{"compound": "VK3O4", "space_group": "I-42m", "method": "r²SCAN+D3", "volume [Å3/atom]": 18, "experiment": "volume = 17.82 Å³/atom (diffraction)"}
{"compound": "Sc2Pt5In4", "space_group": "P3m1", "method": "PBEsol, at 300 K with vibrations", "PBEsol volume at 300 K including vibrational effects [Å3/atom]": 18.66}
{"compound": "MoB3", "space_group": "P-6m2", "method": "GGA-PBEsol", "volume [Å3/atom]": 9}
{"compound": "L12 Pt3Y", "space_group": "Pm-3m", "method": "GGA-PBE", "ρ [g/cc]": 15.98, "energy above the convex hull of competing phases [meV per atom]": -79, "atomization energy per atom [eV per atom]": 6.19, "DOS at the Fermi level [per eV per atom]": 0.80}
{"compound": "SnTi2BaO6", "space_group": "P4mm", "method": "r²SCAN", "volume [Å3/atom]": 13}
{"compound": "NaAg3Bi2O6", "space_group": "P6322", "method": "evGW0 from r²SCAN", "smallest direct gap from eigenvalue self-consistent GW0 [eV]": 2.47}
{"compound": "BeCu2SiSe4", "space_group": "I-4", "method": "r²SCAN", "ΔHf [eV per atom]": -0.5}
{"compound": "GaCo4Fe3", "space_group": "Im-3m", "system": "double counting: fixed, kelvin: 600", "method": "PBEsol+DMFT at 600 K with a fixed double counting, paramagnetic", "DMFT gap in the paramagnetic phase [eV]": 0.0, "largest dynamically screened local magnetic moment along a single axis in the paramagnetic phase (DMFT) [Bohr magnetons]": 2.5, "largest unscreened (instantaneous) local moment along one axis within DMFT [Bohr magnetons]": 2.72}
{"compound": "Cr2OCl2", "space_group": "Fddd", "method": "r²SCAN+U", "magnetic moment per atom [μB/atom]": 0.0}
{"compound": "As2TeSe2", "space_group": "R3m", "method": "r²SCAN+rVV10", "magnetic moment per atom [μB/atom]": 0.0}
{"compound": "MnLi2O2", "space_group": "P-3m1", "method": "r²SCAN+rVV10", "ρ [g/cc]": 3.72, "energy above the convex hull of competing phases [meV per atom]": 39, "atomization energy per atom [eV per atom]": 4.44}
{"compound": "Hf2NiTe2", "space_group": "P-3m1", "method": "r²SCAN+rVV10", "volume [Å3/atom]": 25}